Calculations on anti-CdI2-type Ti2O (pH: 7) with a Pourbaix diagram (r2SCAN, with tabulated energies of ions and oxides) yield a ΔG_pbx (pH 7, 1.23 V) of 4.32 eV per atom, a mole fraction of constituent elements other than O and H leached or evolved as gas at 1.23 V, pH 7 of 0.00 % and a V(O-containing solid products)/V(parent) at pH 7, E = 1.23 V of 1.7. Calculations on tetragonal Sr3Hg2 in P4/mbm (pH: 7) with a Pourbaix diagram (r2SCAN, with tabulated energies of ions and oxides) yield a ΔG_pbx (pH 7, 1.23 V) of 4.52 eV per atom, a mole fraction of constituent elements other than O and H leached or evolved as gas at 1.23 V, pH 7 of 100 % and a V(O-containing solid products)/V(parent) at pH 7, E = 1.23 V of 0.0. With a Pourbaix diagram (r2SCAN, with tabulated energies of ions and oxides), we obtain for rhombohedral Mg2Pd3In3 in R-3m (pH: 7) a ΔG_pbx (pH 7, 1.23 V) of 3.11 eV per atom, a mole fraction of constituent elements other than O and H leached or evolved as gas at 1.23 V, pH 7 of 25 % and a V(O-containing solid products)/V(parent) at pH 7, E = 1.23 V of 1.7. Calculations on Sc2BC2 in I4/mmm (pH: 7) with a Pourbaix diagram (r2SCAN, with tabulated energies of ions and oxides) yield a ΔG_pbx (pH 7, 1.23 V) of 6.17 eV per atom, a mole fraction of constituent elements other than O and H leached or evolved as gas at 1.23 V, pH 7 of 60 % and a V(O-containing solid products)/V(parent) at pH 7, E = 1.23 V of 1.0. Calculations on orthorhombic PbHgSe in Cmme (pH: 7) with a Pourbaix diagram (r2SCAN+rVV10, with tabulated energies of ions and oxides) yield a ΔG_pbx (pH 7, 1.23 V) of 1.85 eV per atom, a mole fraction of constituent elements other than O and H leached or evolved as gas at 1.23 V, pH 7 of 67 % and a V(O-containing solid products)/V(parent) at pH 7, E = 1.23 V of 0.5. Calculations on orthorhombic La3Sn7 in Cmmm (pH: 7) with a Pourbaix diagram (r2SCAN, with tabulated energies of ions and oxides) yield a ΔG_pbx (pH 7, 1.23 V) of 6.05 eV per atom, a mole fraction of constituent elements other than O and H leached or evolved as gas at 1.23 V, pH 7 of 30 % and a V(O-containing solid products)/V(parent) at pH 7, E = 1.23 V of 0.9. Calculations on cubic Co3Ni13 in Im-3m (pH: 7) with a Pourbaix diagram (r2SCAN+rVV10, with tabulated energies of ions and oxides) yield a ΔG_pbx (pH 7, 1.23 V) of 2.53 eV per atom, a mole fraction of constituent elements other than O and H leached or evolved as gas at 1.23 V, pH 7 of 81 % and a V(O-containing solid products)/V(parent) at pH 7, E = 1.23 V of 0.5. With a Pourbaix diagram (r2SCAN, with tabulated energies of ions and oxides), we obtain for cubic perovskite SrVO3 (pH: 7) a ΔG_pbx (pH 7, 1.23 V) of 0.30 eV per atom, a mole fraction of constituent elements other than O and H leached or evolved as gas at 1.23 V, pH 7 of 100 % and a V(O-containing solid products)/V(parent) at pH 7, E = 1.23 V of 0.0. With a Pourbaix diagram (r2SCAN, with tabulated energies of ions and oxides), we obtain for Ba2InTaO6 in Fm-3m (pH: 7) a ΔG_pbx (pH 7, 1.23 V) of 0.18 eV per atom, a mole fraction of constituent elements other than O and H leached or evolved as gas at 1.23 V, pH 7 of 50 % and a V(O-containing solid products)/V(parent) at pH 7, E = 1.23 V of 0.5. Calculations on tetragonal Fe5Ni3 in P4/mmm (pH: 7) with a Pourbaix diagram (r2SCAN, with tabulated energies of ions and oxides) yield a ΔG_pbx (pH 7, 1.23 V) of 3.27 eV per atom, a mole fraction of constituent elements other than O and H leached or evolved as gas at 1.23 V, pH 7 of 6 % and a V(O-containing solid products)/V(parent) at pH 7, E = 1.23 V of 2.0. Calculations on cubic GaNb3N4 in Pm-3m (pH: 7) with a Pourbaix diagram (r2SCAN, with tabulated energies of ions and oxides) yield a ΔG_pbx (pH 7, 1.23 V) of 4.06 eV per atom, a mole fraction of constituent elements other than O and H leached or evolved as gas at 1.23 V, pH 7 of 50 % and a V(O-containing solid products)/V(parent) at pH 7, E = 1.23 V of 1.9. With a Pourbaix diagram (r2SCAN, with tabulated energies of ions and oxides), we obtain for Ruddlesden–Popper Sr4V3O10 (pH: 7) a ΔG_pbx (pH 7, 1.23 V) of 0.37 eV per atom, a mole fraction of constituent elements other than O and H leached or evolved as gas at 1.23 V, pH 7 of 100 % and a V(O-containing solid products)/V(parent) at pH 7, E = 1.23 V of 0.0. With a Pourbaix diagram (r2SCAN, with tabulated energies of ions and oxides), we obtain for Li2AuSn in F-43m (pH: 7) a ΔG_pbx (pH 7, 1.23 V) of 2.89 eV per atom, a mole fraction of constituent elements other than O and H leached or evolved as gas at 1.23 V, pH 7 of 50 % and a V(O-containing solid products)/V(parent) at pH 7, E = 1.23 V of 0.5. Calculations on orthorhombic Ti4NiC2 in Cmcm (pH: 7) with a Pourbaix diagram (r2SCAN, with tabulated energies of ions and oxides) yield a ΔG_pbx (pH 7, 1.23 V) of 6.15 eV per atom, a mole fraction of constituent elements other than O and H leached or evolved as gas at 1.23 V, pH 7 of 43 % and a V(O-containing solid products)/V(parent) at pH 7, E = 1.23 V of 1.4. With a Pourbaix diagram (r2SCAN, with tabulated energies of ions and oxides), we obtain for trigonal Mg2CdO3 in P-3m1 (pH: 7) a ΔG_pbx (pH 7, 1.23 V) of 0.39 eV per atom, a mole fraction of constituent elements other than O and H leached or evolved as gas at 1.23 V, pH 7 of 100 % and a V(O-containing solid products)/V(parent) at pH 7, E = 1.23 V of 0.0.